Simulation summary

r²SCAN gives SrY2Sc2Si2S (P4/nmm) a cell volume per atom of 24.1 Å^3/atom.

r²SCAN predicts that KGdSiO$_{4}$ (Pnma) has a cell volume per atom of 14.9 Å^3/atom.

SCAN predicts that Sc$_{2}$Ru$_{5}$RhAl$_{4}$ (P$\bar{3}$m1) has a cell volume per atom of 14.1 Å^3/atom.

r²SCAN predicts that LaYCu6Ga4Rh4O24 (P23) has a cell volume per atom of 10.0 Å^3/atom.

r2SCAN+rVV10 gives D022 VAl$_{3}$ a cell volume per atom of 14.4 Å^3/atom.

r2SCAN+rVV10 predicts that HfTe8Cl6 (P-1) has a cell volume per atom of 32.2 Å^3/atom.

r²SCAN gives FeTa$_{2}$N$_{3}$ (P6$_{3}$/mmc) a cell volume per atom of 10.3 Å^3/atom.

r2SCAN+rVV10 predicts that Na$_{2}$GeS$_{3}$ (P2$_{1}$/c) has a cell volume per atom of 22.8 Å^3/atom.

r²SCAN gives Pt$_{8}$Al (I4/mmm) a cell volume per atom of 15.0 Å^3/atom.

r²SCAN gives Tm$_{3}$Al$_{5}$O$_{12}$ (Pm) a cell volume per atom of 9.7 Å^3/atom.

HSE06 gives Li$_{2}$Ag$_{8}$Be$_{5}$Ge$_{4}$SiS$_{20}$ (I$\bar{4}$) a cell volume per atom of 19.4 Å^3/atom.

r2SCANh predicts that KMo2O5 (P-1) has a cell volume per atom of 12.8 Å^3/atom.

r2SCAN+rVV10 predicts that Zn3TeO4F4 (P2/m) has a cell volume per atom of 11.3 Å^3/atom.

r²SCAN gives BeZnSi$_{2}$As$_{4}$ (Pc) a cell volume per atom of 20.2 Å^3/atom.

r2SCAN+rVV10 predicts that LuSbBr$_{3}$ (P$\bar{3}$) has a cell volume per atom of 34.0 Å^3/atom.

r²SCAN gives Ag$_{4}$PbHgZn$_{4}$(AsO$_{4}$)$_{6}$ (C2) a cell volume per atom of 12.6 Å^3/atom.

r²SCAN predicts that Ni$_{2}$Ga$_{2}$Ge (P6$_{3}$/mmc) has a cell volume per atom of 14.4 Å^3/atom.

r²SCAN predicts that ScTaC (F$\bar{4}$3m) has a cell volume per atom of 15.2 Å^3/atom.

r2SCAN+D4 predicts that h-BN (P63/mmc) has a cell volume per atom of 8.9 Å^3/atom. Experimentally, BN (P63/mmc) has a volume of 9.04 Å³/atom (diffraction).

r2SCAN+rVV10 gives Ni2Cu2Zn3Ge (P4/mmm) a cell volume per atom of 12.0 Å^3/atom.

r²SCAN predicts that kotulskite (PdTe) (P6$_{3}$/mmc) has a cell volume per atom of 21.7 Å^3/atom. In experiments on PdTe (P63/mmc), the volume is 21.17 Å³/atom (diffraction).

r²SCAN predicts that CdGeTeO$_{6}$ (P312) has a cell volume per atom of 12.0 Å^3/atom.

r²SCAN predicts that Ta$_{5}$H$_{4}$S$_{2}$ (I4/mmm) has a cell volume per atom of 11.7 Å^3/atom.

r²SCAN gives LaPd$_{2}$ (P4/nmm) a cell volume per atom of 21.7 Å^3/atom.